Ca5Rh19P12 (P-62m): calculated and measured properties

Volume
- calculated, DFT-r2SCAN: 14.89 Å³/atom
- expt.: 14.81 Å³/atom (diffraction)